Simulation summary

Ni₆SbTe₂ (I4mm, No. 107) by r2SCAN meta-GGA -> ΔE_f -0.15 eV atom⁻¹
SiO₂ (Cc, No. 9) by DFT (PBEsol) -> ΔE_f -2.88 eV atom⁻¹; vs measured: formation enthalpy = -907.4 kJ/mol (298.15 K, assessed thermochemical data)
Ru₃NiPt₂Al₆ (Cmmm, No. 65) by PET-OMat-S (machine-learned potential) -> ΔE_f -0.83 eV atom⁻¹
cubic Heusler Mn₃Ge by DFT (PBEsol) (remark: doubtful) -> ΔE_f -0.17 eV atom⁻¹
Mn₂SbAs (P-6m2, No. 187) by DFT (PBEsol) (remark: doubtful: it includes the strain energy of another functional's geometry) -> ΔE_f -0.06 eV atom⁻¹
Cu₂GeSe₃ (Cc, No. 9) by SevenNet-l3i5 (machine-learned potential) -> ΔE_f -0.25 eV atom⁻¹; vs measured: formation enthalpy = -170 kJ/mol (at 298 K, by electromotive force measurements)
In₂ScAlO₆ (P-6m2, No. 187) by r2SCAN meta-GGA (remark: doubtful: it includes the strain energy of another functional's geometry) -> ΔE_f -2.67 eV atom⁻¹
LiBaGaF₆ (P-31c, No. 163) by PET-MAD-S 1.6 (machine-learned potential) -> ΔE_f -3.46 eV atom⁻¹
PtHgPb (Imma, No. 74) by PET-OMat-S (machine-learned potential) -> ΔE_f -0.04 eV atom⁻¹
CoPt₂Si₆ (P-3m1, No. 164) by r2SCAN meta-GGA -> ΔE_f -0.43 eV atom⁻¹
Ho₃Ni₄Bi₈ (Pbam, No. 55) by DFT (PBE) -> ΔE_f -0.33 eV atom⁻¹
baddeleyite-type TiO₂ (P2₁/c, No. 14) by DFT (PBE) (remark: doubtful: it includes the strain energy of another functional's geometry) -> ΔE_f -2.95 eV atom⁻¹; vs measured: TiO2 (rutile, P42/mnm): formation enthalpy = -944.6 kJ/mol (298.15 K)
ScTaSe₂Te₂ (P3m1, No. 156) by DFT (PBE) (remark: doubtful: it includes the strain energy of another functional's geometry) -> ΔE_f -0.77 eV atom⁻¹
HgMgO₂ (R3m, No. 160) by DFT (PBEsol) -> ΔE_f -1.42 eV atom⁻¹
Mg₂YCP (P4mm, No. 99) by DFT (PBEsol) -> ΔE_f -0.47 eV atom⁻¹
GdGa₃O₆ (Cm, No. 8) by MACE-MPA-0 (machine-learned potential) -> ΔE_f -2.34 eV atom⁻¹